Computed values

Formula, Symmetry, System, experimental value, Method, V/N [Å³/atom]
rhombohedral KF2, "R-3m, rhombohedral", -, -, DFT-PBEsol, 20.8
tetragonal potassium lanthanum fluoride, "P4/mmm, tetragonal", -, -, TM, 16.9
tetragonal ZrTi2Mg, "P4mm, tetragonal", -, -, WC, 19.4
cubic NbFeF6, "Fm-3m, cubic", +1% biaxial strain in the (001) plane, unstrained NbFeF6 (R-3): volume = 14.85 Å³/atom (diffraction), DFT-PBEsol, 16.2
cubic GaIrLi2, "F-43m, cubic", -, GaIrLi2 (Fm-3m): volume = 13.77 Å³/atom (diffraction), PET-OMAD-S (machine-learned potential), 12.9
tetragonal Zn3IrBa, "I4mm, tetragonal", -, -, r²SCAN-L, 22.1
S, Cmcm, at 2 GPa, S (Fddd) at ambient pressure: volume = 25.52 Å³/atom (diffraction), r²SCAN+D3(BJ), 21.7
monoclinic La6Sb3SeS2, "C2/m, monoclinic", -, -, DFT-r2SCAN, 31.2
trigonal SnGe4C7, "P3m1, trigonal", -, -, DFT-PBEsol, 11.3
TiAl3, Pmmm, -, -, DFT-r2SCAN, 16.0
In3GaP2Sb2, R3m, -, -, SevenNet-0 (machine-learned potential), 29.6
tetragonal Sr4AsBiO, "I4mm, tetragonal", -, -, MACE-MPA-0+D3(BJ) (machine-learned potential), 29.1
Na3HF2, Immm, -0.8% uniaxial strain along [001], -, DFT-r2SCAN, 12.5
tetragonal Pd8Te, "I4/mmm, tetragonal", -, -, DFT-HSE06, 15.5
orthorhombic silica, "Pna2_1, orthorhombic", -, SiO2 (P3221): volume = 12.55 Å³/atom (diffraction), PBEsol+D3, 12.7
tetragonal ZnRuNb2, "P4/mmm, tetragonal", -, -, PET-OMAD-S (machine-learned potential), 15.7
tetragonal Ag2Hf, "P4/nmm, tetragonal", -, -, r²SCAN+SOC, 18.9
3R-zinc indium sulfide, -, +0.5% biaxial strain in the (0001) plane, unstrained ZnIn2S4 (R3m): volume = 22.65 Å³/atom (diffraction), optB88-vdW+U, 23.4
monoclinic MgGeP2O8, "C2/m, monoclinic", -, -, SevenNet-0+D3(BJ) (machine-learned potential), 10.5
trigonal Al2Ga2N3P, "P3m1, trigonal", -, -, DFT-r2SCAN, 12.8
cubic GaOs, "Pm-3m, cubic", -, -, PET-OMat-S (machine-learned potential), 14.2
orthorhombic HgCd3SSe3, "Amm2, orthorhombic", -, -, MACE-MPA-0 (machine-learned potential), 29.5
O3-sodium cobalt oxide, -, -1% biaxial strain in the (0001) plane, -, DFT (LDA), 8.8
AuCu2PSe4, I-42m, -, -, DFT-r2SCAN, 21.6